Simulation summary

Calculations on orthorhombic CoBC12P (Ima2, no. 46) with DFT-PBE yield an E_form of 0.88 eV/atom.
Calculations on monoclinic ordered MoS0.25Se1.75 (Pm, no. 6) (+2.4% uniaxial strain along [100]) with GFN1-xTB (tight binding) (remark: doubtful: it relaxed to a cell whose proportions differ from the given one's by over 8%) yield a reciprocal of the direction-averaged inverse hole effective mass of 1.240 m0, an elastic strain energy of 4.077 meV per atom and a uniaxial stress (+ tensile, − compressive) of 2.661 GPa.
With PBE0@PBE, we obtain for rhombohedral ordered Ge1.5Sn1.5N4 (R-3m, no. 166) a calculated band gap of 2.30 eV.
With MACE-MPA-0 (machine-learned potential), we obtain for trigonal Ga3Sb2As (P3m1, no. 156) (-0.75% biaxial strain in the (0001) plane) an elastic strain energy of 1.087 meV per atom and an avg. in-plane stress (+ = tension) of -0.842 GPa.
With DFT-PBE, we obtain for trigonal ordered Sc0.5Al0.5N (P3m1, no. 156) a calculated Eg^dir of 3.297 eV.
Calculations on rhombohedral ordered Ga0.25Al0.75P0.25As0.75 (R3m, no. 160) (-2% biaxial strain in the (0001) plane) with DFT-PBE yield a reciprocal of the direction-averaged inverse hole effective mass of 0.214 m0, an elastic strain energy of 9.555 meV per atom and an avg. in-plane stress (+ = tension) of -3.405 GPa.
Calculations on hexagonal La7Ni3 (P6_3mc, no. 186) (+1.5% shear strain between [11-20] and [0001]) with PET-OMAD-S (machine-learned potential) yield an elastic strain energy of -0.011 meV per atom and a shear component of the stress tensor of 0.039 GPa.
With DFT-PBEsol, we obtain for rhombohedral BiLaO3 (R3c, no. 161) (at 5 GPa) a bulk modulus K of 100 GPa.
Calculations on monoclinic VTi3Si2Ge2 (Pm, no. 6) (+1.2% biaxial strain in the (010) plane) with SevenNet-0 (machine-learned potential) yield a volume per atom of 15.2 Å3/atom.
Calculations on ZrW2MoN4 (P3m1) with PET-OMAD-S (machine-learned potential) yield a lowest ω_opt(Γ) (< 0 if imaginary) of 103.4 cm-1.
Calculations on a sheet of NbWReS6 (+1% uniaxial strain in its plane, at right angles to a shortest lattice vector, other dimensions held) with DFT (LDA) yield a calculated band gap of 1.21 eV.
With DFT-PBEsol, we obtain for a sheet of PtTaVS6 a calculated band gap of 0.00 eV.
With DFT (LDA), we obtain for LiH2AlCO5 (Imma) (remark: doubtful) a reciprocal of the direction-averaged inverse hole effective mass of 3.158 m0.
Measurements on SrZrO3 (Pnma) find a volume of 13.79 Å³/atom (diffraction). With DFT-PBEsol, we obtain for tetragonal SZO (SrZrO3) (P4/mbm, no. 127) a volume per atom of 13.7 Å3/atom.
Calculations on RuFeS4 (P2/m) (+1.5% biaxial strain in the (010) plane, other dimensions held) with DFT-PBEsol yield an elastic strain energy of 7.674 meV per atom and an avg. in-plane stress (+ = tension) of 5.863 GPa.
With DFT-PBE, we obtain for Ag5NiSn2 (Pmmn) (+1.6% biaxial strain in the (100) plane) a DOS within ~0.4 eV of EF of 0.397 states/eV per atom.
With MACE-MPA-0 (machine-learned potential), we obtain for Sn2ZrTiO6 (R3m) a bulk modulus K of 97 GPa.
As measured, Te (P3121) has a bulk modulus of 23 GPa (298 K, isothermal). Calculations on trigonal Te (P3121) with PBE+D3 yield a bulk modulus K of 30 GPa.
With DFT-PBEsol, we obtain for an isolated sheet of Sb2SeTe2 (+1% biaxial strain in its plane) (remark: doubtful) an EA of 4.81 eV.
Calculations on rhombohedral NiMn (R-3m, no. 166) with DFT-PBEsol (remark: doubtful) yield an E_form of 0.06 eV/atom.
With LAK, we obtain for cubic SnSi2 (Fm-3m, no. 225) a DOS within ~0.2 eV of EF of 0.501 states/eV per atom and a mean Fermi speed of 12.63 10⁵ m/s.
Calculations on monoclinic ordered Cd0.25Zn0.75Se0.5Te0.5 (Pm, no. 6) with DFT-PBEsol yield a conduction-band effective mass of 0.07 m0.
With B3LYP, we obtain for tetragonal ordered In0.5Ga0.25Al0.25Sb (P-42m, no. 111) (remark: doubtful: the run may have ended in a false, metastable or unconverged electronic or spin state) a calculated band gap of 0.42 eV.
With DFT-PBE, we obtain for tetragonal Ti2CoCu (P4/mmm, no. 123) a DOS within ~0.2 eV of EF of 1.222 states/eV per atom, a mean Fermi speed of 2.427 10⁵ m/s and a spin polarisation near the Fermi level of 2.33 %.